First-principles data

compound & symmetry & method & result & measured \\
\hline
titanium tantalum silicide (Ti2Ta3Si4) & P2_1/c & DFT (r2SCAN) & bare Drude plasma energy 3.13 eV; lowest of the three principal unscreened plasma energies 2.98 eV; ħω of the lowest plasmon 19.89 eV; solar absorptivity of the opaque material 44 %; luminous transmittance of a 10 nm thick film 25 %; bandwidth of hyperbolic dispersion 0.00 eV & - \\
Y4CuAl12 intermetallic & Im-3m & DFT (r2SCAN) & Im ε_inter at ħω = 3 eV 18; Im ε_inter at ħω = 5 eV 7.7 & - \\
marcasite-type FeP2 & - & DFT (r2SCAN) & elastic constant C44 115 GPa; elastic constant C55 215 GPa; elastic constant C66 211 GPa & - \\
indium sulfide (In2S3) & Pbam & r2SCAN+rVV10 & formation enthalpy -0.7 eV/atom & In2S3 (I41/amd): formation enthalpy -355.6 kJ/mol, or -0.7371 eV/atom (298 K) \\
cubic Laves phase EuPt2 & - & DFT (r2SCAN) & volume magnetization μ0M 1.41 T; spin polarization P at the Fermi energy 37 % & net moment 2.33 μB/atom (by magnetisation measurements, on a single crystal) \\
Ba2 S1 Sb2 Sc2 & I4/mmm & r2SCAN+rVV10 & absolute local spin moment on Sc including SOC 0.24 μ_B; spin contribution to the total magnetic moment with SOC 1.33 μB per formula unit & - \\
Ti2V2In & I4/mmm & DFT (r2SCAN) & maximum spin moment within an atomic sphere 1.55 μ_B & - \\
TaNbPt intermetallic & Fmm2 & DFT (r2SCAN) & CIELAB lightness 82; CIELAB a* (+ red, − green) -1; colour coordinate b* 3; chroma C* 3 & - \\
Fe1 H1 O7 P2 & P2_1/c & r2SCAN+U & slope of Eg versus pressure 8.5 meV/GPa; calculated ∂Eg/∂(ln V) -0.25 eV; calculated dE_g^dir/d ln V -0.49 eV; logarithmic volume derivative of the magnetic moment 0.01; hydrostatic bulk modulus 29.6 GPa & - \\
GdAgTl intermetallic & P-6m2 & DFT (r2SCAN) & Ag–Tl nearest-neighbor distance 2.84 Å; Gd–Ag nearest-neighbor distance 3.32 Å & - \\
LiRhIn2 intermetallic & Fm-3m & DFT (r2SCAN) & Im ε_inter at ħω = 3 eV 13; Im ε_inter at ħω = 5 eV 8.5 & - \\
sodium manganese oxide (Na14Mn2O9) & P-3 & r2SCAN+U & K/G 1.75; longitudinal sound velocity 6.12 km s⁻¹; transverse acoustic velocity 3.48 km s⁻¹; vm 3.87 km s⁻¹; Debye temperature 477 K; κph,min 1.2 W/m-K & - \\
scandium zinc aluminum germanide (ScZnAlGe2) & P3m1 & DFT (r2SCAN) & density of electronic states at εF 0.17 per eV per atom & - \\
rubidium sodium cerium bromide (Rb2NaCeBr6) & P2_1/c & r2SCAN+U & Ce–Br nearest-neighbor distance 2.91 Å; Na–Br nearest-neighbor distance 2.93 Å; Rb–Br nearest-neighbor distance 3.47 Å & - \\
calcium manganese tungsten oxide (Ca3Mn2W2O12) & P1 & r2SCAN+U & energy separation to the next valence band of the same spin 0.04 eV & - \\
Li3SrOsN3 & R-3 & hybrid DFT (HSE06) & magnitude of the largest Os magnetic moment within atomic spheres 0.44 μ_B & - \\